DFT results

Crystal & Symmetry & Case & Method & Remark & Result & lab value \\
\hline
bcc Fe & Im-3m & - & LDA & - & D(E) averaged from about 0.2 eV below to about 0.2 eV above E$_{F}$ 1.043 states/eV per atom; mean Fermi speed 4.201 10⁵ m/s; spin polarization ratio near the Fermi energy 30.14 %; largest local spin magnetic moment μ$_{spin}$ 1.920 Bohr magnetons & ordered moment 2.2 μB (for Fe, by neutron scattering) \\
PtPd4RuSi3 & Pm & - & PBEsol & - & atomic volume 14.1 Å3/atom & - \\
Sc3InAl2N6 & Cm & +0.75% biaxial strain in the (001) plane & r2SCAN+D3(BJ) & doubtful & reciprocal of the direction-averaged inverse hole effective mass 0.672 m_e & - \\
monoclinic Ga$_{4}$SnO$_{8}$ & C2/m, No. 12 & biaxial ε$_{∥}$ = +4.5%, (100) plane & PBE & - & a-axis lattice constant 11.96 angstrom; b-axis lattice constant 3.279 angstrom; unit-cell edge length c 10.16 angstrom; ρ$_{calc}$ 5.368 g/cm^3; average nearest-neighbor distance ⟨d$_{NN}$⟩ 1.947 angstrom; min. O–1NN distance 1.894 angstrom & - \\
tetragonal KNa$_{2}$CuO$_{2}$ & I4mm, No. 107 & - & MACE-MPA-0 (machine-learned potential) & - & atomic volume 17.6 Å3/atom & - \\
CsCNTe & Pnma & - & MACE-MPA-0 (machine-learned potential) & doubtful: it relaxed to a cell whose proportions differ from the given one's by over 8%; without LO-TO splitting & highest Γ-point phonon frequency 2073 1/cm & - \\
monoclinic TiVO$_{4}$ & Pc, No. 7 & [001]–[010] shear strain: +1.12% & PBEsol & - & average nearest-neighbor distance ⟨d$_{NN}$⟩ 1.854 angstrom; min. Ti–1NN distance 1.846 angstrom; distance from titanium to the furthest atom in its first coordination sphere 2.134 angstrom & - \\
HgTe & P3221 & - & r2SCAN & - & bulk elastic modulus 13 GPa & HgTe (4-coordinated): bulk modulus 42.3 GPa \\